Computed values

Task: estimate the DFT-r2SCAN result for TaP3 (space group Imm2).
Answer: ⟨q_Bader⟩(Ta) 1.57 e and ⟨q_Bader⟩(P) -0.52 e

Task: estimate the r²SCAN+rVV10 result for Ba6As2ON (space group P21/c).
Answer: formation energy -1.41 eV/atom

Q: What does DFT-r2SCAN give for Y4Rh2Pd (space group R-3m)?
A: The Y 4d electron count per atom (filled states) is 2.0, the occupied Y 4d band centre relative to E_F is -2.19 eV, the Rh 4d electron count per atom (filled states) is 8.4, the occupied Rh 4d band centre relative to E_F is -2.53 eV, the Pd 4d electron count per atom (filled states) is 9.3 and the occupied Pd 4d band centre relative to E_F is -3.63 eV.

Q: What does r²SCAN+rVV10 give for C5H15Cl2NPW (space group P-1)?
A: The cell volume per atom is 10.6 Å3/atom.

Task: estimate the r²SCAN shifted to the HSE06 gap result for AgScSeS (space group R3m).
Answer: RI (long-wavelength limit) 2.71, clamped-ion dielectric permittivity ε(∞) 7.32, index of refraction at 589 nm 3.02, birefringence Δn at long wavelengths 0.054, birefringence at 589 nm 0.024 and absorption threshold for vertical transitions at α = 1 μm⁻¹ 2.76 eV

Task: estimate the DFT-r2SCAN result for Mg2Rh (space group Pnma).
Answer: energy width ΔE of the hyperbolic window 0.00 eV and avg. Im ε_inter for λ from 800 to 2500 nm 30

Task: estimate the r²SCAN + SOC result for Zn3Ti2O7 (space group Cmc21).
Answer: valence-band spin splitting 7 meV and SOC-induced conduction-band spin splitting 0.00 meV

Task: estimate the DFT-HSE06 result for K2VSe3 (space group P-1).
Answer: calculated minimum vertical gap between the valence and conduction bands 2.19 eV

Task: estimate the DFT-r2SCAN result for TiCoSn (space group Pnma).
Answer: cell volume per atom 16.6 Å3/atom
As measured, TiCoSn (F-43m) has a volume of 17.97 Å³/atom (diffraction).

Q: What does DFT-r2SCAN give for ThCr2Si2-type PrNi2As2 (remark: 4f levels left out)?
A: The calculated band gap is 0.00 eV.

Q: What does DFT-HSE06 give for BiAsSe (space group C2/m)?
A: The bandgap calculated with spin–orbit coupling (SOC) is 0.00 eV.

Q: What does DFT-r2SCAN give for NbMnPt6 (space group P4/mmm)?
A: The elastic constant C11 is 344 GPa, the elastic constant C12 is 192 GPa, the elastic constant C13 is 199 GPa, the elastic constant C33 is 336 GPa, the elastic constant C44 is 128 GPa and the elastic constant C66 is 121 GPa.